rhombohedral TiHfCN (space group R3m, rhombohedral) (+1% uniaxial strain along [11-20]) was studied in PET-MAD-S 1.6 (machine-learned potential), where its strain energy equals 1.218 meV atom⁻¹ and its uniaxial stress (+ tensile, − compressive) equals 3.728 GPa.
hexagonal TbNi3Ga2 (space group P6/mmm, hexagonal) was studied in PBE, where its unit-cell parameter a equals 8.914 Å and its c-axis lattice parameter equals 3.940 Å.
GeSiN2O (space group Cm) (+3% biaxial strain in the (001) plane) was studied in PBE, where its unit-cell parameter a equals 5.858 Å, its unit-cell parameter b equals 9.475 Å, its c-axis lattice parameter equals 4.999 Å, its density ρ equals 3.465 g/cm³, its average nearest-neighbor distance ⟨d_NN⟩ equals 1.748 Å and its distance from silicon to the closest atom in its first coordination shell equals 1.681 Å.
monoclinic ordered Ga0.5Al0.5P0.75Sb0.25 (space group Pm, monoclinic) was studied in GFN1-xTB (tight binding), where its volume per atom equals 23 A^3/atom.
trigonal Li2CaSiO4 (space group P-3m1, trigonal) was studied in SevenNet-l3i5 (machine-learned potential) (remark: doubtful: it includes the strain energy of another functional's geometry), where its formation energy equals -2.1 eV/atom.
high quartz (SiO2) (+1% uniaxial strain along [0001], other dimensions held) was studied in PBE, where its CBM effective mass equals 0.52 m0. Measurements on SiO2 (amorphous) find an electron mass of 0.5 m_e (film, tunnelling effective mass, thermally grown thin oxide, Fowler-Nordheim tunnelling).
monoclinic ZrGeSi4N8 (space group Pm, monoclinic) (-1.2% biaxial strain in the (001) plane) was studied in GFN1-xTB (tight binding), where its strain energy equals 2.871 meV atom⁻¹ and its mean in-plane stress (negative in compression) equals -3.256 GPa.
Within LDA, hexagonal ordered In0.5Al0.5BN2 (space group P-6m2, hexagonal) (remark: doubtful: it includes the strain energy of another functional's geometry) is found to have a formation energy of 0.3 eV/atom.
Within PET-MAD-S 1.6 (machine-learned potential), trigonal ordered TiSi0.5Ge1.5 (space group P3m1, trigonal) (remark: doubtful: it relaxed to a cell whose proportions differ from the given one's by over 8%) is found to have a formation energy of 0.4 eV/atom.
monoclinic ordered LuTa0.5Nb0.5O4 (space group P2, monoclinic) (+2.4% biaxial strain in the (010) plane) was studied in r2SCAN, where its CBM effective mass equals 4.43 m0.
Cd4SSe2Te (space group P3m1) (P3m1 order with 40% unlike pairs) was studied in PET-MAD-S 1.6 (machine-learned potential), where its volume per atom equals 29 A^3/atom.
Si (space group Ia-3) was studied in PET-OMAD-S (machine-learned potential) (remark: without LO-TO splitting), where its highest phonon wavenumber at q = 0 (without LO–TO splitting) equals 465 1/cm. As measured, Si (diamond cubic, Fd-3m) has a highest zone-centre phonon of 520 cm⁻¹ (single crystal, micro-Raman).
Within PET-OMat-S+D3(BJ) (machine-learned potential), rhombohedral Ga2Al2BP5 (space group R3m, rhombohedral) (-3% uniaxial strain along [11-20]) is found to have a strain energy of 7.434 meV atom⁻¹ and a uniaxial stress (+ tensile, − compressive) of -4.320 GPa.
Within PET-OMAD-S+D3(BJ) (machine-learned potential), monoclinic TeCrO6 (space group Pm, monoclinic) (remark: without LO-TO splitting) is found to have a highest phonon wavenumber at q = 0 (without LO–TO splitting) of 1049 1/cm.
orthorhombic FeSbO4 (space group Cmmm, orthorhombic) was studied in HSE06, where its theoretical band gap E_g equals 3.2 eV.
Within PET-OMat-S (machine-learned potential), AgNi3InBi (space group P-6m2) is found to have a formation energy of 0.2 eV/atom.
Within r²SCAN+rVV10, monoclinic Sc2GeSiO7 (space group Cm, monoclinic) is found to have a volume per atom of 12 A^3/atom.
monoclinic FePd3B4 (space group Cm, monoclinic) was studied in PBEsol, where its density of states within about 0.2 eV of the Fermi energy equals 0.315 states/eV per atom.
Within PBEsol, orthorhombic ordered W0.75Mo0.25O3 (space group Pmm2, orthorhombic) (-1.6% biaxial strain in the (001) plane) (remark: doubtful) is found to have a strain energy of 9.508 meV atom⁻¹.
B2 PtAl (space group Pm-3m, cubic) (-1.5% biaxial strain in the (001) plane) was studied in PBE, where its volume per atom equals 15 A^3/atom.
Within r2SCAN, rhombohedral SbFeO3 (space group R3m, rhombohedral) (-0.75% uniaxial strain along [0001]) is found to have a mean transverse strain ε_trans of 0.091 %.
Within r2SCAN, orthorhombic HfWO5 (space group Pmn2_1, orthorhombic) (at 8 GPa) is found to have a maximum distance from W to its first-shell neighbors of 2.097 Å and a volumetric change of -4.063 %.
orthorhombic NaAs (space group P2_12_12_1, orthorhombic) (at 3 GPa) was studied in PBEsol (remark: doubtful: the cell may not be fully relaxed), where its unit-cell parameter b equals 5.961 Å and its c-axis lattice parameter equals 10.13 Å.
Within PBEsol, monoclinic ZnTa2O6 (space group C2/m, monoclinic) (at 10 GPa) is found to have a unit-cell parameter a of 9.607 Å, a unit-cell parameter b of 3.711 Å, a c-axis lattice parameter of 6.299 Å, a density ρ of 8.513 g/cm³, an average nearest-neighbor distance ⟨d_NN⟩ of 1.864 Å and a distance from zinc to the closest atom in its first coordination shell of 1.887 Å.
Within PBE, trigonal TiO2 (space group P3_121, trigonal) is found to have a density ρ of 2.201 g/cm³, an average nearest-neighbor distance ⟨d_NN⟩ of 1.819 Å, a unit-cell parameter a of 5.749 Å, a c-axis lattice parameter of 6.316 Å and an average of the 4 shortest interatomic distances from the Ti site of 1.819 Å. Experimentally, TiO2 (phase not stated) has a density of 4.26 g/cm³.
Within r2SCAN, alpha-CsCrCl3 (space group P6_3/mmc, hexagonal) (spins ferromagnetic) is found to have a density of states within about 0.2 eV of the Fermi energy of 0.595 states/eV per atom, a spin polarisation near the Fermi level of 100 % and a largest single-site spin moment (m_max) of 3.766 Bohr magnetons. When CsCrCl3 (phase not stated) is measured, the ordered moment is 3.2 μB (for Cr, neutron diffraction).
Within MACE-MPA-0+D3(BJ) (machine-learned potential), monoclinic CuP2SbSe6 (space group C2, monoclinic) is found to have a volume per atom of 24 A^3/atom.
Within GFN1-xTB (tight binding), trigonal Ge7C (space group P3m1, trigonal) is found to have a lowest optical-branch frequency at the BZ center (negative for an imaginary mode) of 35.35 1/cm.
Within SevenNet-0 (machine-learned potential), rhombohedral Ga7P5As2 (space group R3m, rhombohedral) (-1.5% biaxial strain in the (10-10) plane) is found to have a strain energy of 3.548 meV atom⁻¹ and a mean in-plane stress (negative in compression) of -1.781 GPa.
monoclinic ordered Ge0.25Si0.75O2 (space group C2, monoclinic) was studied in r²SCAN+rVV10, where its CBM effective mass equals 0.56 m0.
tetragonal Au2ZnSnTe4 (space group I-42m, tetragonal) was studied in r2SCAN, where its density ρ equals 7.154 g/cm³, its average nearest-neighbor distance ⟨d_NN⟩ equals 2.709 Å, its unit-cell parameter a equals 6.302 Å, its c-axis lattice parameter equals 12.72 Å and its average of the 4 shortest interatomic distances from the Te site equals 2.739 Å.
rock-salt SnSe was studied in PBEsol, where its isotropic aggregate V_P equals 3.902 km s⁻¹, its aggregate shear-wave velocity V_S equals 2.181 km s⁻¹ and its θ_D^el equals 242.9 K. When SnSe (Pnma) is measured, the transverse speed of sound is 1250 m/s, or 1.25 km/s (ultrasonic pulse echo) and the Debye temperature is 141 K (from elastic constants, ultrasonic pulse echo). When SnSe (α, Pnma) is measured, the longitudinal speed of sound is 2717 m/s.